Simulation summary

Compound; Space group; Case; Functional; Remark; Result; experiment
magnesite (CMgO3); -; external pressure of 9 GPa; PET-MAD-S 1.6 (machine-learned potential); -; volume 9 Å³/atom; CMgO3 (R-3c) at ambient pressure: volume 9.29 Å³/atom (diffraction)
cubic KO3Ta; -; +1% biaxial strain parallel to (001); PBE; -; "energy relative to the unstrained cell 3.556 meV/atom; mean in-plane stress, positive in tension 4.412 GPa"; -
In2Na2SSe3; Cm, No. 8; -; PBEsol; -; volume 23 Å³/atom; -
MoNi; Pm-3m, No. 221; lattice parameters set to WMo values; PBEsol; -; "density of states within about 0.2 eV of the Fermi level 1.966 states/eV per atom; largest spin moment on one atom 0.000 μB; Drude plasma energy (mean over directions) 5.712 eV; resistivity times mean free path, ρλ (mean over directions) 5.239 10⁻¹⁶ Ω m²"; -
IIn; Cmcm, No. 63; -; GW (G₀W₀@PBEsol); -; calculated smallest direct gap 1.570 eV; -
CdO6P2; P-31m, No. 162; -; PET-OMat-S (machine-learned potential); -; bulk modulus 157 GPa; -
MgSc; Pm-3m, No. 221; lattice parameters set to ScAg values; LDA; -; "elastic constant C44 66.76 GPa; Drude plasma energy (mean over directions) 4.286 eV; resistivity times mean free path, ρλ (mean over directions) 8.907 10⁻¹⁶ Ω m²; Poisson's ratio (Hill average) 0.344"; -
AlB2-type ZrB2; P6/mmm; at 10 GPa; RPBE; doubtful; Drude plasma energy (along c) 4.388 eV; -
B2 RuAl; Pm-3m; at 10 GPa; PBEsol; -; "electron-phonon coupling constant λ 0.348; electrons' mean free path at 300 K 9.896 nm"; -
Ni2SnTi; Fm-3m, No. 225; lattice parameters set to ScNi2Sn values; PBEsol; -; magnetic moment 0.0 μB/atom; -
B2W; R-3m, No. 166; -; r²SCAN; -; resistivity times mean free path, ρλ (along c) 6.524 10⁻¹⁶ Ω m²; -
CdMgTe2; R3m, No. 160; -; HSE06@PBE; -; calculated smallest direct gap 2.100 eV; -
zincblende GaP; -; -; GW (G₀W₀@PBE); -; calculated band gap 2.1 eV; band gap 2.34 eV (zinc blende, 10 K)
α-ThSi2-type LaSi2; I4_1/amd, No. 141; -; PBEsol; -; "elastic constant C33 138.8 GPa; elastic constant C44 45.75 GPa; Poisson's ratio (Hill average) 0.303; longitudinal speed of sound in a polycrystal 5.192 km/s; transverse speed of sound in a polycrystal 2.761 km/s; elastic Debye temperature 332.8 K"; Debye temperature 425 K (ThSi2 type, polycrystal, resistivity, Bloch-Grüneisen fit, 1.2-300 K)
Al2NiRu; P4/mmm, No. 123; -; PBEsol; -; "density of states within about 0.2 eV of the Fermi level 0.351 states/eV per atom; mean Fermi velocity 5.318 10⁵ m/s; shear modulus (Hill average) 108.7 GPa; Young's modulus (Hill average) 274.3 GPa; elastic constant C11 303.1 GPa; elastic constant C12 141.1 GPa"; -
hcp Sc; P6_3/mmc, No. 194; external pressure of 2 GPa; LDA; -; "density of states within about 0.2 eV of the Fermi level 1.794 states/eV per atom; mean Fermi velocity 2.667 10⁵ m/s"; -
MgZn2SeTe2; I-4m2; -; PET-OMat-S+D3(BJ) (machine-learned potential); -; "shear modulus (Hill average) 18.37 GPa; Young's modulus (Hill average) 48.82 GPa; elastic constant C11 79.84 GPa; elastic constant C12 22.06 GPa; elastic constant C13 39.49 GPa; elastic constant C33 66.08 GPa"; -
BiNi; P6_3/mmc, No. 194; lattice parameters set to NiSb values; PBEsol; -; calculated band gap 0.0 eV; unstrained BiNi (B8_1, P63/mmc): band gap 0 eV (a metal, no gap)
MoRuTaW; F-43m, No. 216; -; MACE-MPA-0 (machine-learned potential); -; formation energy -0.1 eV/atom; -
CGe; R-3m, No. 166; uniaxial [0001] strain of +2.4%; PBEsol on HSE06 bands + SOC; doubtful; "hole mobility at 300 K (mean over directions) 499.4 cm²/(V s); hole mobility at 300 K (along the stress) 87.77 cm²/(V s); hole mobility at 300 K (across the stress, on average) 705.2 cm²/(V s)"; -
SSeZn2; P-4m2, No. 115; +3% biaxial strain parallel to (001); PBEsol; -; "lattice constant a 4.000 Å; lattice constant c 5.285 Å; density 4.749 g/cm³; mean distance to the nearest neighbour 2.377 Å; shortest distance from Zn to its first shell of neighbours 2.357 Å; longest distance from Zn to its first shell of neighbours 2.438 Å"; -
Heusler ScNi2Sn; Fm-3m; -; PBEsol; -; "density of states within about 0.2 eV of the Fermi level 0.634 states/eV per atom; mean Fermi velocity 3.759 10⁵ m/s; shear modulus (Hill average) 57.69 GPa; Young's modulus (Hill average) 152.7 GPa; elastic constant C11 190.4 GPa; elastic constant C12 120.6 GPa"; -
NaCl-type OSr; -; +0.5% biaxial strain parallel to (111); GLLB-SC; doubtful; hole mass (harmonic mean over directions) 1.177 m_e; -
NbP2Ta; P4/mmm, No. 123; -; r²SCAN; -; density of states within about 0.2 eV of the Fermi level 0.686 states/eV per atom; -
Nb2TiC3; P-3m1; -; PBEsol; -; formation energy -0.8 eV/atom; -
2H-S2Sn; -; -; LDA; without LO-TO splitting; highest zone-center phonon 334 cm-1; highest zone-centre phonon 339 cm⁻¹ (single crystal, room-temperature far-infrared reflectivity)
KNa3O2; Pn-3m, No. 224; -; PBEsol; -; volume 16 Å³/atom; -
Ni3OsAl4; Im-3m; -; PET-OMAD-S (machine-learned potential); -; "shear modulus (Hill average) 85.65 GPa; Young's modulus (Hill average) 221.5 GPa; highest zone-centre vibration of the computed cell 405.2 cm⁻¹; energy of mixing from OsAl and NiAl in the Pm-3m structure -22.83 meV/atom; Poisson's ratio (Hill average) 0.293; longitudinal speed of sound in a polycrystal 6.032 km/s"; -
Ba2SeS; P4/mmm; -; LDA; -; bulk modulus 47 GPa; -
BN; F-43m, No. 216; -; PET-OMAD-S (machine-learned potential); -; "mean lattice thermal conductivity at 300 K 833.9 W/(m K); mean lattice thermal conductivity at 300 K with a single isotope of each element 1590 W/(m K)"; thermal conductivity 6 W/(cm K) (cubic, 300 K)
AlGaN2; P-4m2, No. 115; -; PBEsol; -; volume 11 Å³/atom; -
NaH; Fm-3m; -; PBEsol; without LO-TO splitting; highest zone-center phonon 522 cm-1; highest zone-centre phonon 500.3 cm⁻¹ (powder, zone-centre TO phonon)